DFT results

rev-vdW-DF2 predicts that Ti2TaMoCu2 (P4mm) (1 + 1 superlattice) (remark: doubtful: it includes the strain energy of another functional's geometry) has an energy of formation of -0.2 eV/atom.

MS2 predicts that orthorhombic TaNiPt (Amm2, orthorhombic) (1/1 superlattice) (remark: doubtful: it includes the strain energy of another functional's geometry) has an energy of formation of -0.5 eV/atom.

PET-OMat-S (machine-learned potential) predicts that trigonal LiYbAg2P2 (P-3m1, trigonal) has an energy of formation of -0.6 eV/atom.

mBEEF predicts that monoclinic Sr2Cu2AlGaN2 (P21/m, monoclinic) (2/2 superlattice) (remark: doubtful: it includes the strain energy of another functional's geometry) has an energy of formation of -0.6 eV/atom.

HSE gives tetragonal Al2SSe2 (I41md, tetragonal) an energy of formation of -1.0 eV/atom.

TM predicts that tetragonal VMn2 (I4/mmm, tetragonal) (remark: doubtful: it includes the strain energy of another functional's geometry) has an energy of formation of -0.1 eV/atom.

HSE predicts that orthorhombic Nb2SeS (Pmm2, orthorhombic) (1/1 superlattice) (remark: doubtful: it includes the strain energy of another functional's geometry) has an energy of formation of -0.9 eV/atom.

HSE gives rhombohedral BaLaNO (R3m, rhombohedral) an energy of formation of -2.0 eV/atom.

GGA-PBEsol gives HfScRu (Pmmm) (1 + 1 superlattice) an energy of formation of -0.4 eV/atom.

GGA-PBEsol gives D019 WIr3 an energy of formation of -0.4 eV/atom.

rev-vdW-DF2 gives cubic MgLaGa4 (F-43m, cubic) (remark: doubtful: it includes the strain energy of another functional's geometry) an energy of formation of -0.3 eV/atom.

rSCAN gives rhombohedral CsKRbAu3As2 (R3m, rhombohedral) (1/1 superlattice) (remark: doubtful: it includes the strain energy of another functional's geometry) an energy of formation of -0.6 eV/atom.

PET-MAD-S 1.6 (machine-learned potential) predicts that FeB-type ZrGe has an energy of formation of -0.9 eV/atom.

GGA-PBEsol predicts that RbAlBiH (R3m) has an energy of formation of -0.2 eV/atom.

PET-OMat-S (machine-learned potential) gives tetragonal LiCuAl2S4 (I-4, tetragonal) an energy of formation of -1.1 eV/atom.

mBEEF gives tetragonal SrZnPF (P4/nmm, tetragonal) an energy of formation of -2.1 eV/atom.

r²SCAN predicts that CdZn5Se3S3 (R3) (2 + 2 superlattice) has an energy of formation of -0.9 eV/atom.

r²SCAN gives tetragonal Hf2Cu2SnSiP2 (P-4m2, tetragonal) an energy of formation of -0.5 eV/atom.

MS-B86bl predicts that cubic Ta3Zn (Pm-3n, cubic) (remark: doubtful: it includes the strain energy of another functional's geometry) has an energy of formation of 0.1 eV/atom.

GGA-PBEsol predicts that CsRbCu2SSe (Cm) (2 + 2 superlattice) has an energy of formation of -0.7 eV/atom.

LDA predicts that tetragonal Sr3MgSe2S2 (P4mm, tetragonal) (2/2 superlattice) (remark: doubtful: it includes the strain energy of another functional's geometry) has an energy of formation of -1.9 eV/atom.

SG4 gives CdPbAsP (I212121) (1 + 1 superlattice) an energy of formation of 0.2 eV/atom.

vdW-DF-cx gives tetragonal Sr4SbBiO (I4mm, tetragonal) (remark: doubtful: it includes the strain energy of another functional's geometry) an energy of formation of -1.8 eV/atom.

r²SCAN gives orthorhombic AuCu2 (Cmcm, orthorhombic) an energy of formation of 0.0 eV/atom.

r²SCAN predicts that SrAgAu4 (P-6m2) has an energy of formation of -0.4 eV/atom.

GGA-PBEsol predicts that rhombohedral RbCsKCu3P2 (R3m, rhombohedral) (1/1 superlattice) has an energy of formation of -0.3 eV/atom.

AM05 gives reidite (ZrSiO4) an energy of formation of -3.2 eV/atom. Measurements on ZrSiO4 (I41/amd) find a formation enthalpy of -2024 kJ/mol (298 K, NIST-JANAF thermochemical tables).

PET-OMAD-S (machine-learned potential) gives monoclinic Mg2ZnCdSSe3 (Cm, monoclinic) (2/2 superlattice) an energy of formation of -1.0 eV/atom.

PET-MAD-S 1.6 (machine-learned potential) gives tetragonal Pd4AgAuSn2 (P4/nmm, tetragonal) (2/2 superlattice) an energy of formation of -0.4 eV/atom.

r²SCAN predicts that orthorhombic IrGeP (Pmn21, orthorhombic) has an energy of formation of -0.5 eV/atom.

r²SCAN predicts that BaSrCaSnO (Pmmm) (1 + 1 superlattice) has an energy of formation of -1.6 eV/atom.

r²SCAN predicts that orthorhombic AgCuCoSn (Pmmm, orthorhombic) has an energy of formation of 0.3 eV/atom.